| compound | space group | system | method | remark | result | expt. |
|---|---|---|---|---|---|---|
| 6H-BaTiO<sub>3</sub> | - | under uniaxial strain of -2% in the [1-100] direction | DFT-r2SCAN | - | computed band gap 2.28 eV | unstrained BaTiO3 (perovskite): band gap = 3.4 eV (thermal gap (electron-hole ionisation enthalpy), extrapolated to 0 K) |
| NiSi | Pmmn | -2.25% strain along [100], no Poisson relaxation | DFT-r2SCAN | - | mean nearest-neighbor separation 2.335 Å; shortest bond length from Si to its first coordination sphere 2.335 Å; longest Si–X distance (X = first-shell neighbor) 2.352 Å | - |
| Al<sub>2</sub>SeS | - | 2D sheet | DFT-PBE | - | electron affinity 3.98 eV | - |
| TiSSe | - | 2D sheet, +2.4% in-plane biaxial strain | DFT-PBE | doubtful | WF 5.41 eV | - |
| MnFePtNi | Pmmm | +3% biaxial strain parallel to (010), zero out-of-plane strain | DFT-PBEsol | not the ground state | total magnetic moment per atom 1.59 μB per atom | - |
| Ta<sub>2</sub>NbWO<sub>8</sub> | C2/m | (001) biaxial strain, ε = +2.4% | PET-OMat-S (machine-learned potential) | doubtful: it relaxed to a cell whose proportions differ from the given one's by over 8% | ΔE vs. the undeformed cell 6.786 meV atom⁻¹; avg. in-plane stress (+ = tension) 3.596 GPa | - |
| Cs<sub>2</sub>LiVO<sub>4</sub> | Cmc2<sub>1</sub> | (001) biaxial strain, ε = +1% | PBE+U | - | computed lowest direct bandgap 4.298 eV | - |
| Nb3WO8 | C2/m | -1.5% uniaxial strain along [010] | DFT-PBE | - | ΔE vs. the undeformed cell 2.092 meV atom⁻¹; uniaxial stress (tension positive) -4.567 GPa | - |
| Bi<sub>2</sub>RuFeO<sub>6</sub> | Pmm2 | - | DFT-r2SCAN | doubtful | total magnetic moment per atom 0.32 μB per atom | - |
| Tl2SbBi | P4/mmm | - | DFT-PBEsol | - | lattice parameter a 4.736 Å; lattice parameter c 5.179 Å; ρ<sub>calc</sub> 10.57 g/cc; mean nearest-neighbor separation 3.349 Å; shortest bond length from Tl to its first coordination sphere 3.349 Å; longest Tl–X distance (X = first-shell neighbor) 3.509 Å | - |
| KBiCl<sub>4</sub> | - | 2D sheet | HSEsol | - | computed lowest direct bandgap 3.797 eV | - |
| TiFeSb | F-43m | - | DFT-PBE | doubtful | bulk modulus B 109 GPa | - |
| Mn2RhGa | P4/mmm | - | DFT-PBEsol | - | density of states within about 0.2 eV of the Fermi energy 0.678 states/eV per atom; average Fermi velocity 3.126 10⁵ m/s; spin polarization around the Fermi energy -26.86 %; maximum spin magnetic moment on a single atom 3.275 μ_B | - |
| hexagonal WO<sub>3</sub> | P6/mmm | - | DFT-PBEsol | - | bulk modulus B 186 GPa | WO3 (P21/c): bulk modulus = 27 GPa |
| Fe<sub>2</sub>AlB<sub>2</sub> MAB phase | - | (001) biaxial strain, ε = +1.6% | DFT-PBEsol | - | total magnetic moment per atom 0.49 μB per atom | unstrained Fe2AlB2 (orthorhombic Fe2AlB2 type, Cmmm): saturation moment per atom = 0.5 μB (powder, SQUID magnetometry) |
| wurtzite CdTe | P6<sub>3</sub>mc | (0001) biaxial strain, ε = +1% | DFT (LDA) | - | lowest q = 0 optical phonon frequency ν<sub>opt</sub> (minus sign if imaginary) 28.44 1/cm | - |